First-principles data

NiGaSbS₄ (space group #62) was studied in a learned potential, on a structure that the potential relaxed and DFT didn't, where its mean atomic volume of the structure optimised with a machine-learned potential and not with DFT equals 20.16 Å³ per atom, its energy of formation ΔE_f from a machine-learned interatomic potential at the geometry optimized with that potential rather than DFT equals -0.494 eV per atom and its energy relative to competing phases from a machine-learning potential, on a geometry optimized with the potential but not with DFT equals 73 meV atom⁻¹.

colquiriite-type LiCaFeF₆ was studied in r2SCAN+U, where its bulk modulus B_0 equals 68 GPa.

Within r2SCAN, Bi8Ni12O37 (space group P23) is found to have a volume of 11 Å³ per atom.

Within r2SCAN+U, Ca3Co3Fe2O12 (space group Pm) is found to have a magnetization M of 0.7 μB/atom.

potassium phosphide (K₃P) (space group #194) was studied in r2SCAN+rVV10, where its ρ_calc equals 1.80 g/cm^3, its decomposition energy (negative if stable) equals -53 meV atom⁻¹ and its cohesive energy (E_coh) equals 1.95 eV per atom.

Tc₂SBr₂Cl₄ (space group #12) was studied in r2SCAN+rVV10, where its volume equals 24 Å³ per atom.

W₃Ru₃Cd (space group #8) was studied in r2SCAN, where its calculated band gap equals 0.0 eV.

Within r2SCAN, Co₂PdAuGe₂ (space group #38) is found to have a volume of 14 Å³ per atom.

LaMg₃N₃ (space group #12) was studied in r2SCAN, where its volume equals 14 Å³ per atom.

RbTlGe₂Te₃ (space group #198) was studied in r2SCANh, where its ΔH_f equals -0.3 eV per atom.

Within r2SCAN, tetragonal strontium carbide (space group #139) is found to have a volume of 19 Å³ per atom. Measurements on it find a volume of 19.09 Å³/atom (diffraction).

Within r2SCAN+rVV10, IrAsO5 (space group P-1) is found to have a largest local moment of 0.60 Bohr magnetons, a saturation magnetic polarisation J_s of 0.00 T, a spin polarization ratio at the Fermi energy (absolute value) of 0.00 % and an energy by which FM order is favored over the best competing order of -50 meV per magnetic atom.

NiPd₃Cu₂ (space group #123) was studied in PBEsol, where its shear modulus equals 55 GPa and its tensile modulus equals 152 GPa.

TiMo₆Se₂S₆ (space group #148) was studied in r2SCAN, where its largest local moment equals 1.25 Bohr magnetons, its saturation magnetic polarisation J_s equals 0.00 T, its spin polarization ratio at the Fermi energy (absolute value) equals 0.00 % and its energy by which FM order is favored over the best competing order equals -15 meV per magnetic atom.

Sr4SnO5 (space group P21/c) was studied in r2SCAN, where its ρ_calc equals 5.29 g/cm^3, its decomposition energy (negative if stable) equals 77 meV atom⁻¹, its cohesive energy (E_coh) equals 5.10 eV per atom and its total density of states (TDOS) at E_F equals 0.04 per eV per atom.

Within r2SCAN with spin-orbit coupling in second variation, CaCu5-type YFe₅ (space group #191) is found to have an orbital moment m_L of the most magnetic atom calculated with r²SCAN of 0.039 Bohr magnetons.

The (010) surface of PtHg (space group C2/m) was studied in r2SCAN, where its workfunction equals 4.8 eV.

LaV₃O₆ (space group #77) was studied in r2SCAN+U, where its volume equals 11 Å³ per atom.

Zr₃N (space group #62) was studied in r2SCAN, where its volume equals 18 Å³ per atom.

Within r2SCAN, Zr₂TiN₄ (space group #12) is found to have a magnetization M of 0.0 μB/atom.

magnesium metaborate (MgB₂O₄) (space group #15) was studied in diffusion Monte Carlo on cohesion (with LDA's fixed nodes), where its E_coh (DMC) equals 6.31 eV per atom.

Within HSE06, Na₂₁CdZr₁₂O₃₅(NO₂) (space group #6) is found to have a magnetization M of 0.0 μB/atom.

Within r2SCAN, Al₂B₅ (space group #63) is found to have a magnetization M of 0.0 μB/atom.

Within r2SCAN, K4FeTe3 (space group C2/m) is found to have a ΔH_f of -0.9 eV per atom.

AuInHfO₅ (space group #90) was studied in r2SCAN+rVV10, where its calculated band gap equals 1.1 eV.

Within DD-RSH-CAM, potassium cyanide (KCN) (space group #9) is found to have a calculated excess of the smallest direct bandgap over the fundamental bandgap at the DD-RSH-CAM level of 0.09 eV.

Os2HfGe (space group Fm-3m) was studied in r2SCAN+rVV10, where its bulk modulus B_0 equals 261 GPa.

Within r2SCAN, LiMnBi (space group P4/nmm) is found to have a volume of 22 Å³ per atom.

NaBaAs (space group #194) was studied in HSEsol, where its magnetization M equals 0.0 μB/atom.

CrAgGe₂ (space group #12) was studied in r2SCAN (remark: the magnetic order is undecided), where its magnetization M equals 0.0 μB/atom.

Within r2SCAN+rVV10, HfTaMoSe6 (space group P3) (remark: the magnetic order is undecided) is found to have a largest local moment of 0.55 Bohr magnetons, a saturation magnetic polarisation J_s of 0.00 T, a spin polarization ratio at the Fermi energy (absolute value) of 0.00 % and an energy by which FM order is favored over the best competing order of -16 meV per magnetic atom.

CsSrBi (space group #62) was studied in HSE06 with spin-orbit coupling, where its minimum direct gap minus fundamental gap from HSE06 with spin-orbit coupling equals 0.01 eV and its E_g(HSE06) − E_g(HSE06+SOC) equals 0.34 eV.